Within LDA, WAl2NbCo8 (P3m1) is found to have a net magnetic moment of 0.14 μB/atom.
YVAs2 (P4/mmm) ((001) biaxial strain, ε_∥ = +3%, ε_⊥ = 0) was studied in MACE-MPA-0 (machine-learned potential), where its energy relative to the unstrained cell equals 20.74 meV/atom and its mean in-plane stress, positive in tension equals 4.861 GPa.
zinc blende silver iodide was studied in vdW-DF, where its volume equals 39.6 Å³/atom. When AgI (F-43m) is measured, the volume is 34.31 Å³/atom (diffraction).
Within PBE+D3(BJ), NaAgCl2 (R-3m) is found to have a calculated band gap of 2.46 eV.
tetragonal LiYO2 was studied in PBEsol, where its static dielectric constant equals 28.2.
Rb2PtC2 (P-3m1) (on the lattice of Cs2PtC2) was studied in HSE06@PBE, where its calculated smallest direct gap equals 1.708 eV.
Within r2SCAN, Sc2AlN3 (P-3m1) is found to have a calculated smallest direct gap of 2.280 eV.
Cu6SnMoS8 (Pm) (ε_biax = -0.5% in the (001) plane) was studied in PET-MAD-S 1.6 (machine-learned potential), where its energy relative to the unstrained cell equals 0.336 meV/atom and its mean in-plane stress, positive in tension equals -0.577 GPa.
Within SevenNet-0 (machine-learned potential), HfZr2NbO8 (P-4m2) (remark: without LO-TO splitting) is found to have a highest zone-center phonon frequency of 593 cm-1.
PdNi3Ge4 (Pm) (ε_biax = -2.4% in the (010) plane) was studied in PBEsol, where its longest distance from Ni to its first shell of neighbours equals 2.805 Å and its strain normal to the (010) plane equals 3.438 %.
rutile SnO2 (P42/mnm) was studied in PBEsol+D3, where its energy relative to the P6422 structure equals -582.9 meV/atom.
RbOH (rubidium hydroxide) (P2_1/m) (ε_biax = +0.75% in the (010) plane) was studied in LDA, where its mean electron effective mass equals 0.39 m_e.
Within BLYP, cubic perovskite BTO is found to have a volume of 13.5 Å³/atom. When it is measured, the volume is 12.86 Å³/atom (diffraction).
ScNiSb (F-43m) (keeping the ScPtSb lattice) was studied in PBEsol, where its lowest optical phonon at the zone centre (negative if imaginary) equals 157.0 cm⁻¹.
Within MACE-MPA-0 (machine-learned potential), Pt2GeSi (Pmc2_1) is found to have a lowest optical phonon at the zone centre (negative if imaginary) of 16.69 cm⁻¹.
Within LDA, α-Sn2P2O7 (P21/c) is found to have a calculated smallest direct gap of 3.346 eV.
Within rigid-ion Morse (force field), BaCaTi2O6 (P4mm) (ε_biax = +3% in the (001) plane) (remark: doubtful) is found to have a volume of 12.5 Å³/atom.
Within HSE06@PBE, Mo2S3Se (P3m1) (under uniaxial strain of +1% in the [11-20] direction, other dimensions fixed) is found to have a calculated band gap of 1.16 eV. Measurements on Mo2S3Se (alloy, P63/mmc) find an optical gap of 1.79 eV (1 layer, photoluminescence).
Within GFN1-xTB (tight binding), In7P4As2Sb (Cm) is found to have a volume of 27.9 Å³/atom.
Pb2SnSe3 (Pmmm) (at 4.5 GPa) was studied in RPBE, where its density of states within about 0.4 eV of the Fermi level equals 0.386 states/eV per atom.
alpha-titanium (P6_3/mmc) (ε_biax = +1.6% in the (0001) plane) was studied in LDA, where its calculated band gap equals 0.00 eV. Measurements on unstrained Ti (P63/mmc) find a band gap of 0 eV (a metal, no gap).
HfZr2TaSe8 (P2/m) (uniaxial strain ε = -2.4% along [001]) was studied in PBE+D3(BJ), where its density of states within about 0.4 eV of the Fermi level equals 0.287 states/eV per atom, its energy relative to the unstrained cell equals 2.596 meV/atom and its uniaxial stress, positive in tension equals -1.513 GPa.
Within GW (G₀W₀@PBE), cubic STO (Pm-3m) (ε_biax = -1% in the (110) plane) is found to have a calculated band gap of 3.20 eV. Measurements on unstrained SrTiO3 (Pm-3m) find a band gap of 3.2 eV (bulk).
Within PBEsol, In4NP2As (Amm2) (at 8 GPa) is found to have a lattice constant a of 3.871 Å, a lattice constant b of 7.892 Å, a lattice constant c of 11.12 Å, a density of 5.963 g/cm³ and a mean distance to the nearest neighbour of 2.308 Å.